First-principles data

When CoPdNi2Si4 [Pm] is calculated with PET-MAD-S 1.6 (machine-learned potential), the volume is 12.5 Å³/atom.
We ran MACE-MPA-0 (machine-learned potential) on Ti4MnCo [Cmmm] and found that its bulk modulus is 146 GPa.
When MgZn2O3 [P3m1] is calculated with HISS, the calculated band gap is 3.86 eV. When MgZn2O3 (alloy, P63mc) is measured, the band gap is 3.99 eV (film, optical transmission).
We ran r²SCAN+rVV10 on WSn2S6 [C2/m] and found that its density of states within about 0.2 eV of the Fermi level is 0.478 states/eV per atom.
We ran DFT (PBEsol) on K2SrNb2O7 [I4/mmm] (remark: without LO-TO splitting) and found that its top optical phonon is 801 cm-1.
When ScPS4 [P-1] (biaxially strained by -2.25% in the (001) plane) is calculated with r²SCAN+D3(BJ), the lattice constant a is 6.048 Å, the lattice constant b is 6.288 Å, the lattice constant c is 6.751 Å, the density is 2.674 g/cm³, the mean distance to the nearest neighbour is 2.112 Å and the shortest distance from P to its first shell of neighbours is 1.989 Å.
We ran PET-MAD-S 1.6 (machine-learned potential) on YZnAl [Imm2] and found that its bulk modulus is 68 GPa.
When LiHfPtGa [F-43m] is calculated with hybrid DFT (HSE06), the density is 12.20 g/cm³, the mean distance to the nearest neighbour is 2.710 Å, the lattice constant a is 6.259 Å and the mean distance from the Hf site to its 8 nearest neighbours is 2.710 Å.